First-principles data

CuAl2O4 spinel, uniaxial [001] strain of -1% by CHGNet 0.3.0 (machine-learned potential) → volume 9.7 Å3/atom; vs experiment: unstrained CuAl2O4 (Fd-3m): volume 9.33 Å³/atom (diffraction)
PuOs2Si2 (I4/mmm) by PET-OMat-S (machine-learned potential) → volume 17.0 Å3/atom
NiAl2 (C2/m), (100) biaxial strain, ε = +1.5% by DFT-LDA → volume 13.3 Å3/atom
TiCoIrAl (P4222) by DFT (r2SCAN) → volume 13.5 Å3/atom